Simulation summary

With DFT-LDA, we obtain for ferroelectric LiNbO3 [R3c] (+3% biaxial strain in the (0001) plane, other dimensions held) an energy relative to the unstrained cell of 13.85 meV/atom and a mean in-plane stress, positive in tension of 7.211 GPa. Calculations on TiNbC2 [P63mc] with PET-OMat-S (machine-learned potential) (remark: without LO-TO splitting) yield a highest zone-center phonon frequency of 609 cm⁻¹. With AM05, we obtain for MgCd2SSe2 [Imm2] a volume of 26.5 Å³ per atom. With PET-MAD-S 1.6 (machine-learned potential), we obtain for TiNbAlC [P-6m2] a lowest optical phonon at the zone centre (negative if imaginary) of 94.25 cm⁻¹. Calculations on MnP-type FeP ((010) plane strained biaxially by +1%) with WC yield a largest spin moment on one atom of 0.561 μB. Experiment gives unstrained FeP (MnP-type orthorhombic, helimagnetic, Pnma) an ordered moment of 0.37 μB (for Fe, neutron diffraction). With GW (G0W0 from PBE), we obtain for wurtzite BeSe [P63mc] ((0001) plane strained biaxially by -1.5%) a theoretical band gap of 4.19 eV. Experiment gives unstrained BeSe (F-43m) a band gap of 4.0 eV. With GGA-PBE, we obtain for rock-salt SnSb a mean Fermi velocity of 12.75 10⁵ m/s, a shear modulus (Hill average) of 25.89 GPa, a Young's modulus (Hill average) of 66.52 GPa, an elastic constant C11 of 119.4 GPa, an elastic constant C12 of 17.57 GPa and an elastic constant C44 of 15.86 GPa. Calculations on KClF4 [I4/mcm] with PET-MAD-S 1.6 (machine-learned potential) yield a lowest optical phonon at the zone centre (negative if imaginary) of 40.18 cm⁻¹. With BLYP, we obtain for cubic V3Si (remark: without LO-TO splitting) a highest zone-center phonon frequency of 311 cm⁻¹. With PBE+SOC, we obtain for rutile-type ZrO2 a theoretical band gap of 3.54 eV. Experiment gives ZrO2 (phase not stated) a band gap of 5.8 eV (indirect). Calculations on InGa4As5 [Imm2] with GFN1-xTB (tight binding) yield a bulk modulus of 59 GPa. With GGA-PBEsol, we obtain for Ni3Si [Pm-3m] (at 5 GPa) a lattice constant a of 3.438 Å, a density of 8.343 g/cm³, a mean distance to the nearest neighbour of 2.431 Å, a shortest distance from Si to its first shell of neighbours of 2.431 Å, a longest distance from Si to its first shell of neighbours of 2.431 Å and a change in volume of -1.981 %. In experiments on Ni3Si (cubic, Pm-3m) at ambient pressure, the density is 7.9 g/cm³. In experiments on Ni3Si (β1, AuCu3 type, Pm-3m) at ambient pressure, a = 3.506 Å.